Simulation summary

r2SCAN+rVV10 predicts that substoichiometric polar Pca2_1 Hf$_{0.25}$Zr$_{0.75}$O$_{2}$ with uncompensated oxygen vacancies occupying 3.12% of the O sublattice (fully relaxed, single Zr$_{24}$Hf$_{8}$O$_{62}$ SQS) (remark: not checked against measurements) has an a of 5.259 angstrom, a lattice constant b of 5.052 angstrom and a c lattice parameter of 5.054 angstrom.
GGA-PBEsol predicts that Sc/Sb co-substituted anatase TiO$_{2}$ with 1 Sc and 1 Sb on the Ti sublattice per 8 f.u. (lowest in energy of the configurations sampled, Cm structure relaxed to zero stress, undistorted anatase axes a ≤ b) (remark: not checked against measurements) has a lattice constant a of 3.809 angstrom, a lattice parameter b of 3.814 angstrom, a unit cell parameter c of 9.758 angstrom, a V/f.u. of 35.43 Å3 and a largest absolute difference between a cell angle and 90° of 0.1 deg.
r2SCAN meta-GGA predicts that Sr$_{2}$Nb$_{5}$O$_{9}$ (#123) has a lattice constant a of 4.150 angstrom and a unit-cell parameter c of 12.039 angstrom. In the lab, it shows a = 4.141, c = 12.04 Å (293 K, diffraction).
r2SCAN+rVV10 gives polar orthorhombic HfO$_{2}$ (space group 29) with a cation-site Ti fraction of 18.8% (fully relaxed, single Hf$_{26}$Ti$_{6}$O$_{64}$ SQS) (remark: not checked against measurements) an a of 5.208 angstrom, a lattice constant b of 4.959 angstrom and a c lattice parameter of 5.003 angstrom.
HSE06 hybrid DFT gives polar Pca2₁ Hf$_{0.5}$Zr$_{0.5}$O$_{2}$ containing Pb on 9.38% of cation sites together with compensating O-site vacancies on 4.69% of O sites (fully relaxed, single Zr$_{15}$Hf$_{14}$Pb$_{3}$O$_{61}$ SQS) (remark: not checked against measurements) an a of 5.313 angstrom, a lattice constant b of 5.050 angstrom and a c lattice parameter of 5.141 angstrom.
r2SCAN+rVV10 predicts that polar Pca2₁ ZrO$_{2}$ with cation-site fractions of 6.25% In and 6.25% Nb (fully relaxed, single Zr$_{28}$In$_{2}$Nb$_{2}$O$_{64}$ SQS) (remark: not checked against measurements) has an a of 5.270 angstrom, a lattice constant b of 5.052 angstrom and a c lattice parameter of 5.080 angstrom.
r2SCAN meta-GGA gives Mo$_{3}$B$_{2}$ (#127) a lattice constant a of 6.011 angstrom and a unit-cell parameter c of 3.144 angstrom. In experiments on it, a = 6.002, c = 3.146 Å (D5a, tetragonal).
DFT-LDA gives polar Pca2₁ Hf$_{0.5}$Zr$_{0.5}$O$_{2}$ containing La on 6.25% of cation sites together with compensating O-site vacancies on 1.56% of O sites ((111) epitaxial film, +1% biaxial strain, alloy modeled by one Hf$_{15}$Zr$_{15}$La$_{2}$O$_{63}$ SQS) (remark: not checked against measurements) an a of 5.242 angstrom, a lattice constant b of 5.044 angstrom and a c lattice parameter of 5.078 angstrom.
GGA-PBEsol gives wurtzite Al0.75Sc0.25N with Hf on 6.25% of the cation sites and compensating vacancies on 2.08% of the cation sites ((0001) film at -3% biaxial strain, one quasi-random Al32Sc12Hf3N48 cell) (remark: not checked against measurements) an a of 3.184 angstrom and a c lattice parameter of 5.084 angstrom.
r2SCAN+rVV10 gives SrSnO$_{3}$ crystallized in a perovskite lattice ((111) epilayer with -2% biaxial strain, sp. gr. P21/c, pseudocubic a ≤ b ≤ c) (remark: not checked against measurements) a lattice constant a of 4.002 angstrom, a lattice parameter b of 4.007 angstrom, a unit cell parameter c of 4.007 angstrom, a V/f.u. of 64.20 Å3, a mean octahedron–anion–octahedron bond angle of 157.4 deg and a largest absolute difference between a cell angle and 90° of 1.4 deg.
r2SCAN meta-GGA gives Ti$_{8}$C$_{5}$ (#166) a unit-cell parameter a referred to hexagonal axes of 6.121 angstrom and a c (hexagonal axes) of 14.855 angstrom.
r2SCAN+rVV10 predicts that wurtzite Al$_{0.67}$Sc$_{0.33}$N with 4.17% Ca and 4.17% Ti on the cation sublattice (fully relaxed, single Al$_{28}$Sc$_{16}$Ti$_{2}$Ca$_{2}$N$_{48}$ SQS) (remark: not checked against measurements) has an a of 3.303 angstrom and a c lattice parameter of 5.005 angstrom.